Simulation summary

scheelite-type potassium tetraoxorhenate(VII)
functional: DFT-HSE06
calculated min. direct gap: 5.60 eV

Te2O5 (space group P21)
functional: DFT-HSE06
calculated min. direct gap: 3.50 eV
calculated band gap with SOC: 3.25 eV

Ba2SnO4 (space group P4/mmm)
functional: DFT-HSE06
calculated min. direct gap: 3.21 eV

quadruple perovskite Cr4Cu3LaO12
functional: r2SCANh
calculated min. direct gap: 1.51 eV
calculated band gap with SOC: 1.36 eV
density: 6.24 g/cm3
ΔE vs. competing phases: 8 meV/atom

cubic nickel orthogermanate (Ni2GeO4) (space group Fd-3m, #227)
functional: DFT-HSE06
calculated min. direct gap: 3.94 eV
density: 6.06 g/cm3
ΔE vs. competing phases: -50 meV/atom

rhombohedral La6MoO12 (lanthanum molybdenum oxide) (space group R-3, #148)
functional: DFT-HSE06
calculated min. direct gap: 3.93 eV
density: 6.18 g/cm3
ΔE vs. competing phases: 17 meV/atom

trigonal Bi4As2Se3 (space group P-3m1, #164)
functional: r2SCAN+rVV10
calculated min. direct gap: 0.49 eV

Ba3GaN3 (space group P63/m)
functional: r2SCANh
calculated min. direct gap: 1.25 eV
calculated band gap with SOC: 1.14 eV
density: 5.44 g/cm3
ΔE vs. competing phases: -2 meV/atom

Ag2CdGeS4 (space group Pc)
functional: DFT-HSE06
calculated min. direct gap: 2.05 eV
calculated band gap with SOC: 2.03 eV
density: 4.70 g/cm3
ΔE vs. competing phases: -16 meV/atom
measured: Ag2CdGeS4 (Pna21): optical gap = 2.32 eV (at an unstated temperature, by diffuse reflectance spectroscopy); Ag2CdGeS4 (orthorhombic): density = 4.827 g/cm³ (calculated from X-ray cell); Ag2CdGeS4 (orthorhombic, Pna2_1, Pna21): band gap = 2.32 eV

monoclinic rhodium diarsenide (RhAs2) (space group P2_1/c, #14)
functional: DFT-HSE06
calculated min. direct gap: 0.77 eV
calculated band gap with SOC: 0.70 eV
measured: optical gap = 1.15 eV (300 K, direct), optical gap = 1.15 eV (powder, 298 K, diffuse reflectance)

cubic sodium hexafluorophosphate (NaPF6) (space group Fm-3m, #225)
functional: DFT-HSE06
calculated min. direct gap: 9.92 eV

MgHfO3 (space group R3c)
functional: DFT-HSE06
calculated min. direct gap: 6.94 eV

tetragonal BeAg2GeTe4 (space group I-4, #82)
functional: DFT-HSE06
calculated min. direct gap: 1.20 eV

orthorhombic InAsO3 (space group Pnma, #62)
functional: DFT-HSE06
calculated min. direct gap: 3.52 eV

tetragonal CuCd2AlTe4 (copper cadmium aluminum telluride) (space group I-42m, #121)
functional: DFT-HSE06
calculated min. direct gap: 1.83 eV

tetragonal barium hexafluorophosphate (Ba(PF6)2) (space group P-4m2, #115)
functional: r2SCAN+rVV10
calculated min. direct gap: 8.55 eV

tetragonal RbLiS (rubidium lithium sulfide) (space group P4/nmm, #129)
functional: DFT-HSE06
calculated min. direct gap: 3.91 eV

muriate of potash (KCl)
functional: DFT-HSE06
calculated min. direct gap: 6.50 eV
measured: band gap = 8.5 eV (NaCl structure, approximate value)

Ba2Ir3O8 (space group C2/m)
functional: DFT-HSE06
calculated min. direct gap: 0.46 eV

In4As3P (space group Pmm2)
functional: r2SCAN+rVV10
calculated min. direct gap: 0.33 eV

Na2BeSiO4 (space group Pca21)
functional: DFT-HSE06
calculated min. direct gap: 6.64 eV

TlSmTe2 (space group R-3m)
functional: DFT-HSE06
remark: 4f levels left out
calculated min. direct gap: 1.82 eV
calculated band gap with SOC: 0.80 eV

orthorhombic SmCsSiS4 (space group P2_12_12_1, #19)
functional: DFT-HSE06
remark: 4f levels left out
calculated min. direct gap: 3.88 eV

monoclinic C5H8O4 (space group P2_1/c, #14)
functional: DFT-HSE06
calculated min. direct gap: 4.83 eV

orthorhombic MoAs2O6 (space group Fmm2, #42)
functional: DFT-HSE06
calculated min. direct gap: 3.42 eV
calculated band gap with SOC: 2.92 eV

monoclinic nickel(II) metavanadate (NiV2O6) (space group C2/c, #15)
functional: r2SCAN+U
calculated min. direct gap: 2.98 eV

rhombohedral HgSnF6 (mercury tin fluoride) (space group R-3, #148)
functional: DFT-HSE06
calculated min. direct gap: 4.52 eV
calculated band gap with SOC: 4.38 eV

orthorhombic Sr2BiVO6 (strontium bismuth vanadium oxide) (space group Cmc2_1, #36)
functional: DFT-HSE06
calculated min. direct gap: 4.25 eV
density: 5.27 g/cm3
ΔE vs. competing phases: -15 meV/atom

monoclinic InSbSe (space group Pm, #6)
functional: DFT-HSE06
calculated min. direct gap: 1.66 eV

trigonal Ga2Ca2O2Se3 (space group P-3m1, #164)
functional: DFT-HSE06
calculated min. direct gap: 0.66 eV

YInSe3 (space group Pnma)
functional: DFT-HSE06
calculated min. direct gap: 1.36 eV
calculated band gap with SOC: 1.21 eV
density: 6.09 g/cm3
ΔE vs. competing phases: 121 meV/atom

monoclinic Na3MoN3 (sodium molybdenum nitride) (space group Cc, #9)
functional: DFT-HSE06
calculated min. direct gap: 2.52 eV
calculated band gap with SOC: 2.51 eV